DFT results

At the DFT-LDA level, a (11-20) slab of Ge4Si3C (R3m) (9.4 Å film) shows a density of states within about 0.2 eV of the Fermi energy of 0.239 states/eV per atom.

According to HSE06@PBE, the (001) surface of monoclinic ZrO2 (P21/c) (10.4 Å film) has a calculated bandgap energy of 5.4 eV. As measured, bulk ZrO2 (P21/c) has a band gap of 5.5 eV.

According to PBE+U+D3(BJ), Mg3Zn2HgO6 (C2) has a mean atomic volume of 13 Å^3/atom.

At the DFT-LDA level, AlBPN (I212121) shows a formation energy per atom of -0.6 eV atom⁻¹.

At the DFT (PBEsol) level, In2GaAl3P2N4 (P1) (remark: doubtful: it includes the strain energy of another functional's geometry) shows a formation energy per atom of -0.5 eV atom⁻¹.

According to PET-OMat-S (machine-learned potential), neutral Li at an interstitial site in GaAl3O6 (R3) (40-atom cell, from the pure elements) has a defect formation energy of 0.6 eV.

According to DFT (PBE), a (110) slab of MnFe (P4/mmm) (5.1 Å film) (remark: doubtful) has a density of states within about 0.2 eV of the Fermi energy of 2.376 states/eV per atom.

According to MACE-MPA-0 (machine-learned potential), CoCuSi2 (Pmc21) has a mean atomic volume of 12 Å^3/atom.

According to PET-OMat-S (machine-learned potential), a neutral P-on-Ga antisite defect in GaBP2 (P3m1) (36-atom cell, from the pure elements) has a defect formation energy of 1.2 eV.

According to DFT-LDA, low quartz (SiO2) has an electron band mass of 0.49 m_0. Measurements on SiO2 (amorphous) find an electron mass of 0.5 m_e (film, tunnelling effective mass, thermally grown thin oxide, Fowler-Nordheim tunnelling).

According to GFN1-xTB (tight binding), InAl4GaAs6 (P3m1) has a mean atomic volume of 23 Å^3/atom.

At the DFT (PBE) level, a neutral O interstitial in Hf2Zr3MoN6 (Pm) (24-atom cell) shows a density of states within about 0.4 eV of the Fermi energy of 0.293 states/eV per atom.

According to DFT (PBE), a (001) slab of WC (Cmcm) (4.5 Å film) has a density of states within about 0.2 eV of the Fermi energy of 0.705 states/eV per atom.

At the MACE-MPA-0+D3(BJ) (machine-learned potential) level, BaSrHfTiO6 (Pmmm) shows a θD from the mean sound velocity of 540.3 K.

At the rev-vdW-DF2 level, ScTaB2 (Pmn21) (remark: doubtful: it includes the strain energy of another functional's geometry) shows a formation energy per atom of -0.7 eV atom⁻¹.

At the DFT (PBE) level, the (100) surface of α-CdSO4 (Pmn21) (9.8 Å film) shows an IP of 7.5 eV.